r2SCAN run on monoclinic CsAlTe2 [C2/c, #15] finished: density = 4.091 g/cm3, mean nearest-neighbour distance = 2.976 Å, unit-cell parameter a = 8.319 Å, lattice constant b = 13.47 Å, c-axis length = 6.570 Å, angle between the a and c axes of the conventional cell = 113.7 deg
HSE06+D3(BJ) run on monoclinic ThSe2Cl2 [C2/m, #12], +1.5% biaxial strain in the (001) plane finished: calculated direct gap Eg,dir = 1.875 eV, E_strain = 2.706 meV/atom, mean biaxial stress (tension positive) = 1.016 GPa
LDA run on monoclinic BaCuAgVS4 [C2, #5] finished: near-Fermi-level density of states (DOS, window half-width ≈ 0.4 eV) = 0.363 states/eV per atom, spin polarization near EF = 75.29 %, largest local spin magnetic moment μ_spin = 0.933 μ_B
PET-MAD-S 1.6 (machine-learned potential) run on rhombohedral In4Al4PAs7 [R3m, #160] finished: E_f = -0.5 eV/atom
HSE06 run on Ti6PdIn [Pm-3] finished: calculated band-gap energy = 0.0 eV
PET-MAD-S 1.6 (machine-learned potential) run on tetragonal magnesium boron nitride [P4/mmm, #123], -3% biaxial strain in the (001) plane finished: volume = 10 A^3/atom; vs measured: unstrained Mg3BN3 (P63/mmc): volume = 12.46 Å³/atom (diffraction)
PBEsol run on Ir3CuAl4 [P4/mmm] finished: compression modulus = 211 GPa
HSE06 run on Ra3Sr3S5O [Cm] (remark: doubtful: it includes the strain energy of another functional's geometry) finished: mixing enthalpy with respect to R-3m RaSrS2 and R-3m RaSrO2 = 60.48 meV/atom
PBEsol run on rhombohedral Nb2Mn3Si [R-3m, #166] finished: lowest optical-branch frequency at the BZ center (negative for an imaginary mode) = 162.7 cm^-1
HSE06 run on tetragonal ZnAl2SnN4 [I-42m, #121] finished: E_f = -0.7 eV/atom
optB88-vdW run on HfRu2Ga [Immm] finished: near-Fermi-level density of states (DOS, window half-width ≈ 0.4 eV) = 0.861 states/eV per atom
PBEsol+D3 run on orthorhombic Mg2ZnSTe2 [Imm2, #44] finished: volume = 27 A^3/atom